{"compound": "AsNi₂PPdRh", "space_group": "P4mm", "method": "DFT (PBEsol)", "mean atomic volume [Å³ per atom]": 13}
{"compound": "As₄BeGe₂Zn", "space_group": "I-4", "method": "hybrid DFT (HSE06)", "mean atomic volume [Å³ per atom]": 21}
{"compound": "SmTlSe2", "space_group": "R-3m", "method": "hybrid DFT (HSE06)", "mean atomic volume [Å³ per atom]": 30}
{"compound": "O₁₀Pb₄STe", "space_group": "Cm", "method": "DFT (PBEsol)", "mean atomic volume [Å³ per atom]": 17}
{"compound": "AgLa₂OP₂", "space_group": "C2/m", "method": "DFT (r2SCAN)", "mean atomic volume [Å³ per atom]": 21}
{"compound": "AgBaO₆SbSr", "space_group": "I-4", "method": "TM", "mean atomic volume [Å³ per atom]": 14}
{"compound": "Ge₄Ni", "space_group": "P4/nbm", "method": "DFT (PBEsol)", "mean atomic volume [Å³ per atom]": 16}
{"compound": "Pd₅Sn", "space_group": "Cmmm", "method": "SevenNet-0 (machine-learned potential)", "mean atomic volume [Å³ per atom]": 16}
{"compound": "BaRh₆SrZn₄", "space_group": "P6/mmm", "method": "DFT (r2SCAN)", "mean atomic volume [Å³ per atom]": 18}
{"compound": "CaAg2GeSi", "space_group": "I4mm", "method": "DFT (r2SCAN)", "mean atomic volume [Å³ per atom]": 20}
{"compound": "Au₂U", "space_group": "P6/mmm", "method": "DFT (PBEsol)", "remark": "not the ground state", "mean atomic volume [Å³ per atom]": 19, "observed": "volume 20.31 Å³/atom (diffraction)"}
{"compound": "Zr2C", "space_group": "P-3m1", "method": "DFT (r2SCAN)", "mean atomic volume [Å³ per atom]": 17}
{"compound": "HfPdSb", "space_group": "Pnma", "method": "DFT (r2SCAN)", "mean atomic volume [Å³ per atom]": 19}
{"compound": "As₂O₈SrZr", "space_group": "C2/m", "method": "PBE0-1/3", "mean atomic volume [Å³ per atom]": 15}
{"compound": "Mg₂S₅Zn₃", "space_group": "I-4m2", "method": "hybrid DFT (HSE06)", "mean atomic volume [Å³ per atom]": 21}
{"compound": "AgAu₂CoIn", "space_group": "P3m1", "method": "DFT (PBEsol)", "mean atomic volume [Å³ per atom]": 18}
{"compound": "MgMoTi₂", "space_group": "P4/mmm", "method": "optPBE-vdW", "mean atomic volume [Å³ per atom]": 18}
{"compound": "spinel Al₂CdO₄", "method": "DFT (PBEsol)", "mean atomic volume [Å³ per atom]": 11}
{"compound": "Ag₂BaF₁₂", "space_group": "P-4m2", "method": "vdW-DF-cx", "mean atomic volume [Å³ per atom]": 16}
{"compound": "Fe₄GeSiZr", "space_group": "Cmmm", "method": "DFT (PBEsol)", "mean atomic volume [Å³ per atom]": 13}
{"compound": "CaGa₅Ru₂", "space_group": "C2/m", "method": "HISS", "mean atomic volume [Å³ per atom]": 17}
{"compound": "Au₆CuZn", "space_group": "P4/mmm", "method": "DFT (r2SCAN)", "mean atomic volume [Å³ per atom]": 16}
{"compound": "Au₂Cu", "space_group": "I4/mmm", "method": "DFT (r2SCAN)", "mean atomic volume [Å³ per atom]": 16}
{"compound": "Co₅Fe₂NiPt", "space_group": "Cm", "method": "MACE-MPA-0 (machine-learned potential)", "mean atomic volume [Å³ per atom]": 12}